Simulation summary

## rhombohedral CuCoMn2Sb2 (R3m)
GGA-PBE results
N(E) within ~0.2 eV of EF: 0.280 states/eV per atom
spin polarisation of the electronic states near the Fermi level: 98.04 %
maximum spin magnetic moment on a single atom: 3.656 μ_B

## tetragonal GeWO5 (I4mm)
revPBE results
calculated minimum direct band gap: 2.357 eV

## diamond-cubic germanium
GGA-PBE results
bulk modulus B0: 60 GPa
observed: bulk modulus = 77 GPa (diamond cubic)

## Nb3TaO8 (C222), +0.75% shear strain between [100] and [001]
PET-MAD-S 1.6 (machine-learned potential) results
strain energy per atom: 0.456 meV/atom
shear stress component: 1.636 GPa

## tetragonal CuScRbN2 (P-4m2)
GGA-PBE results
N(E) within ~0.2 eV of EF: 0.700 states/eV per atom

## B2 RuZr
GGA-PBE results
N(E) within ~0.2 eV of EF: 0.304 states/eV per atom
Fermi velocity averaged over the Fermi surface: 5.992 10⁵ m/s

## diantimony tritelluride (Sb2Te3), 2D sheet
GGA-PBE results
ionization potential: 5.0 eV

## tetragonal RuHfBa2O6 (P4/mmm), (001)-plane biaxial strain: +1.6%
SevenNet-0 (machine-learned potential) results
remark: not the ground state
atomic volume: 14 Å³ per atom

## gamma-germanium(II) telluride (Pnma)
optB88-vdW results
energy difference ΔE vs. the rock salt (B1) structure: -3.60 meV/atom

## trigonal elemental sulfur (S) (P3121)
PBE+D3(BJ) results
ρ_calc: 2.234 g/cc
average distance from each atom to its closest neighbor: 2.077 Å
lattice constant c: 4.410 Å
average nearest-neighbor distance at the 2-coordinate S site: 2.077 Å
observed: S (orthorhombic, Fddd): density = 2.1 g/cm³

## orthorhombic TiSi2O6 (C222)
optB88-vdW results
remark: doubtful
harmonic mean of the directional hole effective masses: 2.011 m_0

## Ti3Pt2CuAl6 (Imm2), +1% biaxial strain in the (010) plane
PET-OMAD-S (machine-learned potential) results
atomic volume: 15 Å³ per atom

## ZrHfS4, 2D sheet, +3% in-plane biaxial strain
GGA-PBE results
harmonic mean of the directional hole effective masses: 0.278 m_0
strain energy per atom: 19.39 meV/atom
average in-plane stress σ2D (+ tensile, − compressive): 2.513 N/m

## hexagonal Mn2SeTe (P-6m2), (0001)-plane biaxial strain: -1.6%
GGA-PBE results
remark: doubtful
N(E) within ~0.2 eV of EF: 0.115 states/eV per atom

## orthorhombic SnHfGe2O8 (Cmm2)
GGA-PBEsol results
lattice parameter a: 6.498 Å
length of lattice vector b: 6.537 Å
lattice constant c: 6.124 Å
ρ_calc: 7.281 g/cc
average distance from each atom to its closest neighbor: 1.930 Å
minimum distance from Ge to its nearest neighbors: 1.899 Å

## rhombohedral BaGeSi (R3m)
PET-OMAD-S (machine-learned potential) results
lowest Γ-point phonon frequency excluding acoustic modes (imaginary reported as negative): 85.54 1/cm